Calculated properties

PBE gives tin carbide (SnC7) (space group Pmm2, no. 25) a volume of 7.9 Å³ per atom. AM05 predicts that strontium copper hafnium oxide (SrCuHfO4) (space group I4mm, no. 107) has a volume of 12.3 Å³ per atom. MACE-MPA-0 (machine-learned potential) predicts that titanium molybdenum carbide (TiMoC) (space group P3m1, no. 156) (-0.5% [0001] uniaxial strain) has a volume of 12.3 Å³ per atom. LDA gives tantalum niobium antimonide (TaNb5Sb6) (space group Cm, no. 8) a volume of 20.4 Å³ per atom. In the lab, unstrained GeS2 (I-42d) shows a volume of 22.88 Å³/atom (diffraction). rVV10 gives GeS2 (space group Ibam, no. 72) (-1.2% (001) biaxial strain) a volume of 25.3 Å³ per atom. PBEsol predicts that palladium niobium selenide (Pd3Nb2Se8) (space group Pbam, no. 55) has a volume of 22.1 Å³ per atom. PBEsol predicts that cadmium zinc mercury telluride (Cd4ZnHgTe6) (space group Pm, no. 6) (+2.25% [010] uniaxial strain) has a volume of 33.5 Å³ per atom. r2SCAN gives Eu2HgAl intermetallic (space group Fm-3m, no. 225) a volume of 28.1 Å³ per atom.